PBE predicts that a neutral Si vacancy (site 1 of 2) in Ge5Si [R3] (24-atom cell, Ge-rich) (remark: doubtful) has a formation energy E_f of 2.24 eV.
PBE predicts that GaAlSb2 (11-20) [R3m, rhombohedral] (thickness t = 8.8 Å) has a surface energy per unit area of 0.49 J/m2.
HSE06@PBE predicts that a neutral O vacancy (next to 3 Al) in In2GaAlO6 [P-6m2] (30-atom cell) has a computed widest band gap in the vicinity of the Fermi level of 1.877 eV and a computed HOMO-LUMO energy gap ΔEHL of 0.645 eV.
MACE-MPA-0 (machine-learned potential) gives BaSb2O6 [P-31m, trigonal] a mean atomic volume of 16.4 Å³ per atom. Experiment gives BaSb2O6 (P-31m) a volume of 15.59 Å³/atom (294 K, diffraction).
PBE0 gives Mg3Zn2O5 [R-3m] a computed widest band gap in the vicinity of the Fermi level of 5.000 eV and a computed HOMO-LUMO energy gap ΔEHL of 5.000 eV.
PBE gives Ge2Sb2Se2S3 [Cm, monoclinic] (remark: doubtful: it includes the strain energy of another functional's geometry) an energy of mixing ΔE_mix (reference states: Ge2Sb2Se5 and Ge2Sb2S5, both in space group Cm) of 5.694 meV per atom.
r2SCAN gives a Si-for-N substitution (Si_N) (next to 2 Ga, 2 Sc and 2 Y) in Sc2YGaN4 [Pmmm, orthorhombic] (1 of 16 replaced) a net spin magnetisation per cell of 0.920 μB and a maximum spin magnetic moment on a single atom of 0.096 μB.
PBEsol predicts that BaNCSCl (010) [P21/m, monoclinic] (thickness t = 4.6 Å) has an avg. NN distance rNN of 1.939 Å, a film thickness (nucleus to nucleus) of 3.975 Å and a shortest interatomic distance d_min of 1.183 Å.
PBE+D3(BJ) gives a neutral native Se interstitial (Se_i) in W3MoSe4Te4 [Cm, monoclinic] (24-atom host supercell) a largest host-atom relaxation distance of 0.362 Å.
HSEsol gives the (100) surface of NaZnP [P4/nmm] (8.0 Å film) a computed band-gap energy of 1.38 eV.
mBJ gives Al4B4N4AsP3 [P-6m2, hexagonal] a direction-averaged hole mass mh (harmonic mean) of 0.242 m₀.
PET-MAD-S 1.6 (machine-learned potential) gives Li9Bi2Sb (001) [Immm, orthorhombic] (thickness t = 14.0 Å) a surface energy per unit area of 0.59 J/m2.
SevenNet-0+D3(BJ) (machine-learned potential) predicts that Cs6KRbBr4I4 [C2/m, monoclinic] (remark: doubtful: it relaxed to a cell whose proportions differ from the given one's by over 8%) has a mean atomic volume of 49.2 Å³ per atom.
PBEsol predicts that a Ta-for-Sc substitution (Ta_Sc) (site 2 of 2) in Sc6CdIn [P-6m2, hexagonal] (1 of 18 replaced) (remark: doubtful: the average over energy may be far from the value at the Fermi level itself, and can even change the other way) has a N(E) within ~0.4 eV of EF of 1.317 states/eV per atom.
SevenNet-l3i5 (machine-learned potential) predicts that MgZn2O3 [Cmc21] has a heat of formation of -1.84 eV atom⁻¹.
PBE+D3 predicts that wurtzite GaAs (10-10) (thickness t = 10.6 Å) has an electron affinity (EA) of 4.08 eV. As measured, GaAs (cubic, F-43m) has an electron affinity of 4.07 eV.
PBE predicts that PtSnS (001) [P213, cubic] (thickness t = 12.2 Å) (remark: doubtful: it includes the strain energy of another functional's geometry) has a surface energy per unit area of 0.92 J/m2.
LDA predicts that FeNiO2 [P4/mmm, tetragonal] (remark: doubtful: it includes the strain energy of another functional's geometry) has an energy of mixing ΔE_mix (reference states: FeO and NiO, both in space group Fm-3m) of 6.988 meV per atom.
PBEsol gives fcc Rh (110) (thickness t = 8.0 Å) a N(E) within ~0.2 eV of EF of 1.610 states/eV per atom.
PBEsol predicts that a neutral Al vacancy in GaAlN2 [P3m1] (36-atom cell) has an average outward relaxation of the first-neighbor shell around the defect of 0.225 Å and a largest host-atom relaxation distance of 0.244 Å.
PBE0@PBE gives CdZnMoWO8 [P2, monoclinic] a computed band-gap energy of 4.98 eV.
optB88-vdW predicts that a (001) film of AlAs (about 8 Å thick, with In for the outermost Al) has a WF of 4.49 eV.
r2SCAN+SOC predicts that P substituting for Te in ThGeTe [I4/mmm] (1 in 10) (remark: doubtful: it includes the strain energy of another functional's geometry) has an energy of substitution of 0.79 eV.
r2SCAN predicts that Cd2Sn2AsP3 [C2, monoclinic] has a mean atomic volume of 26.2 Å³ per atom.